First-principles data

Q: What does r2SCAN give for Y<sub>2</sub>BO<sub>3</sub>N (P3m1, No. 156)?
A: The formation energy is -2.96 eV per atom.

Task: estimate the r2SCAN result for Ti<sub>3</sub>AlN<sub>5</sub> (Pbam, No. 55).
Answer: formation energy -1.52 eV per atom

Q: What does r2SCAN give for GeRuO3 (Pmn21)?
A: The formation energy is -1.35 eV per atom.

Q: What does r2SCAN give for Ru<sub>3</sub>Co (P-3m1, No. 164)?
A: The formation energy is 0.07 eV per atom.

Q: What does r2SCAN give for Sc<sub>2</sub>CoSrS<sub>6</sub> (P6<sub>3</sub>/mcm, No. 193)?
A: The formation energy is -1.59 eV per atom.

Q: What does r²SCAN+rVV10 give for ScSbS3 (C2/m)?
A: The formation energy is -1.23 eV per atom.

Task: estimate the r²SCAN+rVV10 result for AuTiP (Pm, No. 6).
Answer: formation energy -0.84 eV per atom

Q: What does r²SCAN+rVV10 give for WBi<sub>2</sub>O<sub>7</sub> (P-1, No. 2)?
A: The formation energy is -1.64 eV per atom.

Task: estimate the r²SCAN+U result for V<sub>2</sub>NbO<sub>6</sub> (P2<sub>1</sub>2<sub>1</sub>2, No. 18).
Answer: formation energy -2.70 eV per atom

Task: estimate the r²SCAN+rVV10 result for LaYNi2Te5 (P4mm).
Answer: formation energy -0.82 eV per atom

Q: What does r2SCAN give for Mn<sub>4</sub>NbTi (P6<sub>3</sub>mc, No. 186) (non-spin-polarized)?
A: The formation energy is 0.08 eV per atom.

Q: What does r2SCAN give for FePd3B (Pm-3m)?
A: The formation energy is 0.03 eV per atom.

Task: estimate the r2SCAN result for Ru<sub>2</sub>O<sub>5</sub> (C2/c, No. 15).
Answer: formation energy -1.03 eV per atom

Q: What does r2SCAN give for PtSr<sub>3</sub>N<sub>2</sub>S<sub>2</sub> (P-1, No. 2)?
A: The formation energy is -1.43 eV per atom.

Q: What does r2SCAN give for MoLa<sub>2</sub>O<sub>6</sub> (C2/c, No. 15) (non-spin-polarized)?
A: The formation energy is -2.97 eV per atom.

Q: What does r2SCAN give for HfGaLuO<sub>5</sub> (Pnma, No. 62)?
A: The formation energy is -3.24 eV per atom.

Q: What does r²SCAN+U give for Ti<sub>2</sub>ZrO<sub>5</sub> (Cmcm, No. 63)?
A: The formation energy is -3.38 eV per atom.

Q: What does HSE06+D3 give for BaSbS<sub>2</sub>F (Pnma, No. 62)?
A: The formation energy is -1.90 eV per atom.

Task: estimate the r²SCAN+rVV10 result for Mg2SnPBr3 (P-3m1).
Answer: formation energy -1.19 eV per atom

Task: estimate the r2SCAN result for In<sub>2</sub>Co<sub>2</sub>Si<sub>3</sub> (P4/nmm, No. 129).
Answer: formation energy -0.23 eV per atom

Q: What does r2SCAN give for Cu6In (Imma)?
A: The formation energy is 0.00 eV per atom.

Task: estimate the r2SCAN result for ordered Th<sub>7</sub>Hf<sub>3.5</sub>Ti<sub>0.5</sub>O<sub>22</sub> (P1, No. 1).
Answer: formation energy -4.00 eV per atom

Task: estimate the r2SCAN result for Ti<sub>4</sub>RhN<sub>3</sub> (I4mm, No. 107).
Answer: formation energy -1.59 eV per atom

Q: What does r²SCAN+rVV10 give for MnCo<sub>3</sub>Se<sub>4</sub> (P-42m, No. 111)?
A: The formation energy is -0.35 eV per atom.

Task: estimate the rev-vdW-DF2 result for orthorhombic PdS2 (Pbca).
Answer: formation energy -0.32 eV per atom
In the lab, it shows a formation enthalpy of -78 kJ/mol, or -0.27 eV per atom (give or take 0.044, at 298 K).

Task: estimate the r2SCAN result for AlBe<sub>6</sub>Fe<sub>6</sub> (R-3m, No. 166).
Answer: formation energy -0.13 eV per atom

Q: What does r2SCAN give for ZrCu<sub>3</sub>O<sub>4</sub> (P1, No. 1)?
A: The formation energy is -1.71 eV per atom.

Task: estimate the r²SCAN+rVV10 result for Ga<sub>2</sub>Se (P-3m1, No. 164).
Answer: formation energy -0.23 eV per atom

Q: What does r²SCAN+rVV10 give for Cu3InAlBi3 (P-1)?
A: The formation energy is -0.06 eV per atom.

Q: What does r2SCAN give for low-temperature phase MnBi (P63/mmc)?
A: The formation energy is -0.04 eV per atom.
Experimentally, it has a formation enthalpy of -0.104 eV/atom (NiAs type, 298 K).

Q: What does r2SCAN give for Cd<sub>4</sub>P<sub>2</sub>I<sub>3</sub> (Pa-3, No. 205)?
A: The formation energy is -0.46 eV per atom.

Task: estimate the r²SCAN+U result for FeB<sub>3</sub>O<sub>6</sub> (P6<sub>3</sub>/mmc, No. 194).
Answer: formation energy -2.33 eV per atom